Simulation summary

Crystal	Symmetry	Case	expt.	Theory	Remark	Result
monoclinic Ni2AgCu5	#12	uniaxial [001] strain of +1%	-	DFT (PBEsol)	-	atomic volume 11.8 A^3/atom
monoclinic C10H8N6	#4	under 1 GPa	C10H8N6 (P21) at ambient pressure: volume 9.85 Å³/atom (296 K, diffraction)	HSE06+D3	-	atomic volume 9.8 A^3/atom
rhombohedral Pb4CdSe3Te2	#166	-	-	PBE0	-	calculated minimum vertical band gap 1.671 eV
triclinic C8H8OSe2	#2	-	-	r²SCAN+rVV10	doubtful: it includes the strain energy of another functional's geometry	formation energy per atom -0.10 eV per atom
triclinic C14H18Br2At2N2	#2	under 4.5 GPa	-	r2SCAN meta-GGA	-	atomic volume 10.1 A^3/atom
rhombohedral Ba2N (dibarium nitride)	#166	-	-	r²SCAN+D3(BJ)	-	formation energy per atom -0.63 eV per atom
hexagonal CsNbCl3	#194	-	-	SCAN	doubtful: it includes the strain energy of another functional's geometry	formation energy per atom -1.61 eV per atom
MnPd3Cu4	Immm	-	-	r2SCAN meta-GGA	-	net magnetic moment μ 0.57 Bohr magnetons per atom
tetragonal Ti5MoRu4	#123	-	-	r2SCAN meta-GGA	-	atomic volume 14.7 A^3/atom
rhombohedral CaLa2ZrO6	#146	-	-	MACE-MPA-0+D3(BJ) (machine-learned potential)	-	atomic volume 15.1 A^3/atom
hexagonal GeO2 (germanium dioxide)	#194	-	-	r2SCAN meta-GGA	doubtful	hole conductivity effective mass (directional harmonic mean) 2.107 m_e
hexagonal Y2SnC	#194	-	-	HSE06 hybrid DFT	-	atomic volume 22.4 A^3/atom